Computed values

## spinel Co₂CuS₄, at p = 1.5 GPa
PBEsol results
mean atomic volume: 14.4 Å³ per atom
measured: Co2CuS4 (Fd-3m) at ambient pressure: volume 15.14 Å³/atom (diffraction)

## BiSbSeTe2 in C2/m, -0.8% biaxial strain in the (100) plane
r2SCAN+D3(BJ) results
mean atomic volume: 31.7 Å³ per atom

## 6H-SiC, P63mc (form 2) before relaxation
PBEsol results
remark: without LO-TO splitting
highest-frequency Γ mode without LO–TO splitting: 936 cm⁻¹
measured: SiC (3-layer polytype, F-43m): highest zone-centre phonon 795 cm⁻¹ (Raman)

## Ni₅Ba₂Ge₄ in No. 12
PBEsol results
calculated energy gap: 0.00 eV

## Cd₃Na₂Te₄ in No. 215
PBE0 results
calculated energy gap: 2.62 eV

## Mg3SSe2 in Imm2
LDA results
aggregate shear-wave velocity VS: 2.437 km s⁻¹
θD from elastic constants: 280.1 K

## hexagonal BN, +3% biaxial (0001) strain at constant perpendicular cell length
rev-vdW-DF2 results
E_strained − E_unstrained: 49.79 meV atom⁻¹
average in-plane stress (tensile positive): 28.11 GPa

## ordered Hf₀.₂₅Ti₀.₇₅Si in No. 47
PBE results
longest Hf bond length in the first coordination shell: 2.915 Å

## SnS₂, 2D slab, +0.75% in-plane biaxial strain
LDA results
lowest ω_opt(Γ) (< 0 if imaginary): 196.7 cm⁻¹

## defect chalcopyrite In₂ZnTe₄
LDA results
electron effective mass: 0.08 m₀

## ordered Ga₀.₂Al₀.₈As in No. 44, uniaxial [001] strain of +1%
LDA results
E_strained − E_unstrained: 0.518 meV atom⁻¹
longitudinal stress in uniaxial tension (+) or compression (−): 0.768 GPa

## Ga₂SrAs₂ in No. 14
PBEsol results
ρ_calc: 5.308 g cm⁻³
mean NN distance: 2.614 Å
cell parameter a: 7.242 Å
b lattice parameter: 9.720 Å
lattice constant c: 7.454 Å
∠(a, c) of the conventional cell: 116.0 degrees
measured: Ga2SrAs2 (monoclinic, P2/m): density 5.175 g/cm³ (200 K, X-ray density)